Task: estimate the PET-OMat-S (machine-learned potential) result for V₂WC (space group Cmcm, No. 63).
Answer: lowest ω_opt(Γ) (< 0 if imaginary) 110.1 1/cm

Q: What does DFT-r2SCAN give for CaGeTe2 (space group P4/mmm)?
A: The V/N is 30 A^3/atom.

Q: What does CHGNet 0.3.0+D3(BJ) (machine-learned potential) give for β-iron disilicide ((010) plane strained biaxially by -3%)?
A: The V/N is 12 A^3/atom.
When unstrained FeSi2 (Cmce) is measured, the volume is 12.54 Å³/atom (diffraction).

Task: estimate the DFT-HSE06 result for SnVS₃Se (space group Ima2, No. 46) ((001) plane strained biaxially by -2%).
Answer: computed VBM–CBM gap 0.0 eV

Q: What does LAK give for LaBaPSe (space group R3m, No. 160) (lattice parameters set to SrLaPSe values)?
A: The computed smallest direct gap is 1.415 eV.

Task: estimate the SCAN0 result for ZnMg₃CsPAs₂ (space group Pmm2, No. 25) ((010) plane strained biaxially by -0.5%).
Answer: computed smallest direct gap 2.621 eV and median optical transition energy 5.726 eV

Q: What does BLYP give for TaW6Co (space group P4/mmm) (on the lattice of TaW6Mo)?
A: The DOS near EF (about ±0.2 eV) is 0.738 states/eV per atom, the degree of spin polarisation around EF is -16.34 % and the highest spin moment of any atom is 1.278 Bohr magnetons.

Task: estimate the DFT-HSE06 result for K2ZrPoO6 (space group P4/mmm) (P4/mmm order with 33% unlike pairs).
Answer: computed VBM–CBM gap 0.0 eV